DFT results

At the r²SCAN+rVV10 level, orthorhombic HgCd2SeS2 in Cmc21 shows a formation energy of -0.58 eV per atom.

According to r2SCAN, hexagonal Ca3Ag3SiP2 in P-62m has a formation energy of -0.74 eV per atom.

At the HSE06+D3 level, triclinic MnIn2F6 in P-1 shows a formation energy of -2.53 eV per atom.

At the optB86b-vdW level, rhombohedral Y3Th2 in R-3m shows a formation energy of 0.02 eV per atom.

According to optB86b-vdW, 1T-palladium ditelluride has a formation energy of -0.33 eV per atom. Experimentally, PdTe2 (P-3m1) has a formation enthalpy of -75.75 kJ/mol, or -0.2617 eV/atom (298.15 K, solution calorimetry).

According to r2SCAN, trigonal Ti6O in P-31c has a formation energy of -0.89 eV per atom.

At the r²SCAN+rVV10 level, beta-germanium diselenide in P21/c shows a formation energy of -0.29 eV per atom. Experiment gives it a formation enthalpy of -102 kJ/mol (by combustion calorimetry in fluorine).

At the r2SCAN level, trigonal AgScSeS in P3m1 shows a formation energy of -1.34 eV per atom.

According to HSE06, orthorhombic LuGaN2 in Pna21 has a formation energy of -1.03 eV per atom.

At the PBEsol level, triclinic Cu6Zn2Ge in P-1 shows a formation energy of -0.05 eV per atom.

According to r2SCAN, hexagonal ErFe2Al in P63/mmc has a formation energy of -0.23 eV per atom.

According to HSE06, cubic Rb2InAlF6 in Fm-3m has a formation energy of -3.00 eV per atom.

According to r²SCAN+U, orthorhombic NaMnVO4 in Pnma has a formation energy of -2.33 eV per atom.

At the r2SCAN level, orthorhombic neodymium sesquisulfide shows a formation energy of -2.39 eV per atom. Experimentally, it has a formation enthalpy of -1191 kJ/mol (orthorhombic, 298 K).

According to r2SCAN, orthorhombic Fe5Al6 in Immm has a formation energy of -0.20 eV per atom.

According to HSE06, MgIn2GeN4 in I-42m has a formation energy of -0.24 eV per atom.

At the r²SCAN+rVV10 level, NbS2 in P-6m2 shows a formation energy of -1.22 eV per atom. Experiment gives NbS2 (phase not stated) a formation enthalpy of -356 kJ/mol (298.15 K).

According to r²SCAN+rVV10, triclinic Ag2CdSnTe2Se2 in P1 has a formation energy of -0.30 eV per atom.

At the r²SCAN+rVV10 level, zincblende gallium bismuthide shows a formation energy of 0.01 eV per atom.

According to r2SCAN, Fe2TiSi in Fm-3m has a formation energy of -0.53 eV per atom.

According to r²SCAN+rVV10, MgZrN2 in I41/amd has a formation energy of -1.67 eV per atom.

At the r2SCAN level, triclinic CaTa4O10 in P1 shows a formation energy of -3.01 eV per atom.

According to r2SCAN, D022 vanadium trialuminide has a formation energy of -0.34 eV per atom. In experiments on it, the formation enthalpy is -111 kJ/mol, or -0.288 eV per atom (at 298 K, by calorimetry).

At the r²SCAN+rVV10 level, tetragonal Hf3Si2 in P4/mbm shows a formation energy of -0.86 eV per atom.

At the r²SCAN+rVV10 level, trigonal Li2Zn2W2O9 in P-3c1 shows a formation energy of -2.21 eV per atom.

At the r2SCAN level, hexagonal strontium disilicide in P6/mmm shows a formation energy of -0.36 eV per atom. When SrSi2 (I41/amd) is measured, the formation enthalpy is -120.9 kJ/mol, or -0.4177 eV/atom (298 K, Knudsen effusion mass spectrometry and weight loss).

At the r²SCAN+rVV10 level, tetragonal HgZnSn2As4 in I-4 shows a formation energy of -0.14 eV per atom.

At the HSE06+D3 level, COS in R3m shows a formation energy of -0.47 eV per atom.

According to optB86b-vdW, rhombohedral Ge3Te4 in R-3m has a formation energy of -0.06 eV per atom.

At the r²SCAN+U level, cubic Cd6MnO8 in Fm-3m shows a formation energy of -1.44 eV per atom.

At the r2SCAN level, tetragonal ScSn2 in I41/amd shows a formation energy of -0.47 eV per atom.

According to r²SCAN+rVV10, Li2Sn2S3 in P-1 has a formation energy of -0.88 eV per atom.